| formula | symmetry | system | method | remark | top optical phonon [cm⁻¹] | observed |
|---|---|---|---|---|---|---|
| Y2Sc2Se3S | Pm | -3% biaxial strain in the (001) plane | PET-OMat-S (machine-learned potential) | without LO-TO splitting | 323 | - |
| CdY2Ag | P4/mmm | -1.2% biaxial strain in the (001) plane | r2SCAN | without LO-TO splitting | 144 | - |
| AlZr6O | R-3 | - | MACE-MPA-0 (machine-learned potential) | without LO-TO splitting | 385 | - |
| WNiO4 | P2/c | - | HSE06 | not the ground state; without LO-TO splitting | 915 | highest zone-centre phonon 887 cm⁻¹ (powder, Raman scattering) |
| Ge3Ga3Sb3SeS2 | P31m | - | MACE-MPA-0+D3(BJ) (machine-learned potential) | without LO-TO splitting | 243 | - |
| Zn2MgSr | Amm2 | - | HSE06 | without LO-TO splitting | 193 | - |
| Ba2TiMnSe6 | P-3m1 | +2.25% biaxial strain in the (0001) plane, other dimensions held | PBEsol | not the ground state; without LO-TO splitting | 287 | - |
| BaMgCu2P2 | P-3m1 | - | r2SCAN | without LO-TO splitting | 270 | - |
| PbMn3 | Fm-3m | in the unit cell of Mn3Ge | r2SCAN | without LO-TO splitting | 306 | - |
| Ag3Ti | P63/mmc | (0001) in-plane biaxial strain of +1% | PBEsol | without LO-TO splitting | 209 | - |
| BaHg | Pm-3m | - | PBEsol | without LO-TO splitting | 76 | - |
| Ru5Ge | P-3m1 | - | PBEsol | without LO-TO splitting | 243 | - |